formula	space group	system	method	cell volume per atom [Å^3/atom]	lab value
Ba3CaTe2Se2	Imm2	-	DFT-PBEsol	36.0	-
sodium lithium rhodium sulfide (NaLi$_2$Rh$_3$S$_6$)	R$\bar{3}$	-	DFT-PBEsol	16.2	-
LaPd$_4$Al intermetallic	Cmmm	-	PET-OMat-S (machine-learned potential)	18.5	-
ordered Hf$_{0.25}$Zr$_{0.75}$Se$_{1.5}$Te$_{0.5}$	P3m1	at p = 4.5 GPa	r2SCAN+D3(BJ)	24.1	-
c-trizirconium tetranitride	-	-	DFT (r2SCAN)	11.1	volume 10.94 Å³/atom (diffraction)
LaCoH5	Immm	at 4 GPa	DFT (r2SCAN)	8.4	-
rutile tin(IV) oxide	-	(100) in-plane biaxial strain of -2.25%	hybrid DFT (HSE06)	11.8	unstrained SnO2 (P42/mnm): volume 11.97 Å³/atom (diffraction)
C$_6$H$_8$Br$_4$Hg$_2$N$_2$	P$\bar{1}$	-	r2SCAN+D3(BJ)	15.2	volume 15.39 Å³/atom (100 K, diffraction)